First-principles data

At the PBEsol level, rocksalt lithium bromide shows a cell volume per atom of 19.8 Å³ per atom. In experiments on LiBr (Fm-3m), the volume is 20.81 Å³/atom (diffraction).